Benchmark for Ca3GeO4Cl2 (Pnma)

Volume: calculated: r2SCAN 17.2 Å³/atom | measured: 17.28 Å³/atom (295 K, diffraction)